{"formula": "monoclinic YScIn₂N₄", "sg": "Cm", "case": "[001], [010] shear strain component = +3%", "xc": "optB88-vdW", "remark": "doubtful", "hole effective mass (harmonic mean over directions) [m_e]": 0.577}
{"formula": "wurtzite indium antimonide", "case": "under biaxial strain of -0.8% in the (0001) plane", "xc": "MACE-MPA-0+D3(BJ) (machine-learned potential)", "V/N [A^3/atom]": 34, "observed": "unstrained InSb (F-43m): volume 34.12 Å³/atom (diffraction)"}
{"formula": "HgZnS2", "sg": "P3m1", "xc": "LDA", "bulk modulus B [GPa]": 72}
{"formula": "monoclinic SnGeBi₄S₈", "sg": "C2/m", "xc": "LDA", "modulus of rigidity (Hill average) [GPa]": 32.06, "Hill-averaged Young's modulus [GPa]": 79.08, "Poisson's ratio from the Hill-averaged bulk and shear moduli": 0.233}
{"formula": "w-boron nitride", "case": "at 2 GPa", "xc": "PBE", "frequency of the lowest Γ-point optical mode (negative values denote imaginary frequencies) [cm-1]": 474.9, "orientationally averaged electronic relative permittivity εr,∞": 4.550, "direction-averaged n(0)": 2.133, "ne − no": 0.037, "observed": "BN (hexagonal layered (hBN), P63/mmc) at ambient pressure: size of the birefringence 0.9 (single crystal, at 250 nm, optically negative, imaging spectroscopic ellipsometry); BN (zincblende, F-43m) at ambient pressure: electronic permittivity 4.5, refractive index 2.117 (visible range)"}
{"formula": "rock-salt indium nitride", "xc": "LAK", "V/N [A^3/atom]": 13, "observed": "InN (P63mc): volume 15.39 Å³/atom (diffraction)"}
{"formula": "In2GaAlS6", "sg": "Cm", "xc": "PET-MAD-S 1.6 (machine-learned potential)", "V/N [A^3/atom]": 22}
{"formula": "rhombohedral ScInAl₂O₆", "sg": "R3", "case": "-1.5% [0001] uniaxial strain", "xc": "WC", "electron band mass [m_e]": 0.40}
{"formula": "tetragonal Pd₃Au₅", "sg": "P4mm", "xc": "r²SCAN", "N(E) within ~0.2 eV of EF [states/eV per atom]": 0.537}
{"formula": "tetragonal ordered Ga₀.₂₅Al₀.₇₅N", "sg": "P4̄m2", "case": "at 5 GPa", "xc": "HSE06@PBE", "theoretical minimum direct energy gap [eV]": 4.654, "observed": "Ga0.25Al0.75N (alloy, wurtzite, P63mc): band gap 5.25 eV (film, 300 K, deep-UV photoluminescence)"}
{"formula": "rhombohedral La₂Ag₄PbGa", "sg": "R3̄m", "xc": "LDA", "V/N [A^3/atom]": 21}
{"formula": "tetragonal silicon", "sg": "P4₃2₁2", "xc": "PBE", "remark": "without LO-TO splitting", "highest phonon wavenumber at q = 0 (without LO–TO splitting) [cm-1]": 494, "observed": "Si (diamond cubic, Fd-3m): highest zone-centre phonon 520 cm⁻¹ (single crystal, micro-Raman)"}